With PET-MAD-S 1.6 (machine-learned potential), we obtain for wurtzite BeO (P6_3mc) an average lattice thermal conductivity at 300 K of 330.1 W/(m K), a lattice thermal conductivity perpendicular to the c axis at 300 K of 337.7 W/(m K), a c-axis κ_lat at 300 K of 314.9 W/(m K) and a Tr(κ_L)/3 at 300 K with zero isotopic mass variance of 337.0 W/(m K). Experiment gives it a thermal conductivity of 209 W/(m K) (311 K), a thermal conductivity of 370 W/(m K) (bromellite, in the basal plane) and a thermal conductivity of 2.5 W/(cm K), or 250 W/(m K) (approximate).

Calculations on fluorite-type SrCl2 (Fm-3m) (at 3 GPa) with PET-OMat-S (machine-learned potential) yield an average lattice thermal conductivity at 300 K of 3.954 W/(m K) and a Tr(κ_L)/3 at 300 K with zero isotopic mass variance of 3.993 W/(m K). Experimentally, SrCl2 (Fm-3m) at ambient pressure has a thermal conductivity of 2.3 W/(m K) (300 K).

With PET-OMat-S (machine-learned potential), we obtain for Be2C (Fm-3m) (+1.5% biaxial strain in the (001) plane) an average lattice thermal conductivity at 300 K of 90.40 W/(m K), a lattice thermal conductivity perpendicular to the c axis at 300 K of 92.07 W/(m K), a c-axis κ_lat at 300 K of 87.04 W/(m K) and a Tr(κ_L)/3 at 300 K with zero isotopic mass variance of 91.46 W/(m K). When unstrained Be2C (CaF2 type, Fm-3m) is measured, the thermal conductivity is 21 W/(m K). When unstrained Be2C (cubic, Fm-3m) is measured, the thermal conductivity is 21 W/(m K) (293 K).

Calculations on Nowotny–Juza ZnLiAs (at 4 gigapascals) with PET-MAD-S 1.6+D3(BJ) (machine-learned potential) yield an average lattice thermal conductivity at 300 K of 11.76 W/(m K) and a Tr(κ_L)/3 at 300 K with zero isotopic mass variance of 12.08 W/(m K).